DFT results

With PBE, we obtain for Sc3In2AlN6 in P3m1, trigonal a hole mass (harmonic mean over directions) of 0.869 m_e. Calculations on InLiO in P-42m with r²SCAN yield a density of states within about 0.4 eV of the Fermi level of 0.240 states/eV per atom. Calculations on GaAlAsSb in Pmm2, orthorhombic (under biaxial strain of -1% in the (001) plane) with PBE (remark: doubtful: the gap is so narrow that the bands may be crossed or inverted) yield a computed band gap of 0.1 eV. With SevenNet-l3i5 (machine-learned potential), we obtain for LaLuAl2O6 in P-3m1, trigonal (remark: without LO-TO splitting) a highest zone-center phonon of 810 cm-1. With PBE, we obtain for Sc2Tl in P63/mmc, hexagonal a volume of 23 Å³/atom. With PET-OMAD-S (machine-learned potential), we obtain for wurtzite indium monoantimonide (uniaxial strain ∥ [1-100]: +1.5%) a lowest optical phonon at the zone centre (negative if imaginary) of 31.54 cm⁻¹. With r²SCAN, we obtain for a 2D sheet of hafnium(IV) selenide a computed band gap of 1.0 eV. With PBE, we obtain for Mg3Al2N4 in C2/c, monoclinic a computed smallest direct gap of 2.669 eV. With PW91, we obtain for BaCaRu2O6 in Imm2 a density of states within about 0.2 eV of the Fermi level of 0.496 states/eV per atom, a spin polarisation near the Fermi level of -16.10 % and a largest spin moment on one atom of 1.170 μB. With PBE, we obtain for AlBP2 in C2/m, monoclinic (remark: doubtful) a density of states within about 0.2 eV of the Fermi level of 0.039 states/eV per atom. Calculations on Sr2RhO2S2 in I4/mmm, tetragonal with PBE yield a magnetic moment of 0.2 μB/atom. With PW91, we obtain for HgZnSe2 in P3m1, trigonal (uniaxial strain ∥ [1-100]: +2.4%) a volume of 28 Å³/atom. Calculations on NbRu3Al2 in P-3m1 with PET-OMat-S (machine-learned potential) yield a formation energy of -0.6 eV/atom. With AM05, we obtain for AlCu in Pm-3m (at 8 GPa) a volume of 12 Å³/atom. Experiment gives AlCu (C2/m) at ambient pressure a volume of 14.03 Å³/atom (diffraction). Calculations on YCu2InO4 in P-3m1, trigonal with PBEsol yield a density of 5.681 g/cm³, a mean distance to the nearest neighbour of 1.916 Å, a lattice constant a of 3.420 Å, a lattice constant c of 11.39 Å and a mean distance from the Y site to its 6 nearest neighbours of 2.242 Å. With PBEsol, we obtain for K2TaNbO6 in R3m, rhombohedral a computed band gap of 2.0 eV. When KTa0.5Nb0.5O3 (alloy) is measured, the band gap is 3.6 eV.